First-principles data

Ag$_{4}$Cu$_{3}$Al (R3m), Pd-for-Ag substitution (Pd$_{\mathrm{Ag}}$) (site 1 of 4), substituted fraction x = 1/16; PET-MAD-S 1.6 (machine-learned potential); substitution energy E$_{sub}$: -0.46 eV
Hf$_{2}$RuAl$_{3}$ (R$\bar{3}$m), neutral antisite Al on the Ru sublattice (Al$_{\mathrm{Ru}}$), 24-atom supercell, elemental reference states; rev-vdW-DF2 (remark: doubtful: it includes the strain energy of another functional's geometry); defect formation enthalpy ΔH$_{f}$: 0.67 eV
Sc$_{4}$Rh$_{2}$AuCu (R$\bar{3}$m), Co-for-Cu substitution (Co$_{\mathrm{Cu}}$), substituted fraction x = 1/4; PET-OMat-S (machine-learned potential); substitution energy E$_{sub}$: -0.07 eV
CaMoO$_{4}$ (I4$_{1}$/amd); DFT-HSE06; calculated E$_{g}$^dir: 5.434 eV [observed: CaMoO4 (I41/a): band gap = 3.87 eV (powder, optical band gap)]
CdZn3Sn2O8 (R-3m), neutral Sn-on-Zn antisite, 28-atom cell; DFT-HSE06; calculated width of the largest electronic gap close to E$_{F}$: 1.138 eV; calculated highest occupied to lowest unoccupied eigenvalue gap: 0.000 eV
BaTi$_{4}$S$_{8}$ (R$\bar{3}$m), neutral O interstitial defect (O$_{\mathrm{i}}$), supercell size: 26 atoms; MS-B86bl; density of states N(E) averaged over approximately E$_{F}$ ± 0.4 eV: 0.462 states/eV per atom
IrNi$_{7}$GeSi$_{7}$ (Pm); DFT-r2SCAN; E$_{f}$: -0.48 eV/atom
Fe2CoGe (F-43m), Rh substituting for Fe (next to 4 Fe and 4 Ge), 1 in 16; SOGGA; density of states N(E) averaged over approximately E$_{F}$ ± 0.4 eV: 0.642 states/eV per atom; spin polarisation of the electronic states near the Fermi level: -9.57 %; M$_{tot}$ per cell: 41.03 μ_B; largest atomic spin magnetic moment: 2.714 μ_B
ScNbGe, (001)-cut slab, about 7 Å thick, orientation given in the ordered crystal's axes, with antimony in place of the outermost scandium; BEEF-vdW (remark: doubtful); density of states N(E) averaged over approximately E$_{F}$ ± 0.2 eV: 0.480 states/eV per atom
Zr3TaN (Pm-3m); DFT-HSE06; density of states N(E) averaged over approximately E$_{F}$ ± 0.4 eV: 0.504 states/eV per atom
Cu4ZnAl (C2/m), (010) surface, 5.2 Å film; r²SCAN+D3(BJ); calculated electronic band gap: 0.00 eV
RbVN$_{2}$ (Fd$\bar{3}$m), neutral vacant N site (Va$_{\mathrm{N}}$), 32-atom supercell, elemental reference states; DFT-HSE06 (remark: doubtful: it includes the strain energy of another functional's geometry); defect formation enthalpy ΔH$_{f}$: 2.88 eV
ZrAuGa$_{2}$ (P4/mmm); DFT-PBEsol; density of states N(E) averaged over approximately E$_{F}$ ± 0.4 eV: 0.380 states/eV per atom
Sr$_{3}$Bi$_{2}$ (R$\bar{3}$c), (0001) surface, 10.8 Å thick film; DFT-r2SCAN; electron affinity: 1.80 eV
HfPd$_{6}$Al (P4/mmm), Ta-for-Hf substitution (Ta$_{\mathrm{Hf}}$), substituted fraction x = 1/4; HISS; density of states N(E) averaged over approximately E$_{F}$ ± 0.4 eV: 0.147 states/eV per atom
VNb$_{2}$TaO$_{8}$ (Imm2), (010) surface, 3.4 Å thick film; DFT-r2SCAN (remark: not the ground state); ionization potential (IP): 5.38 eV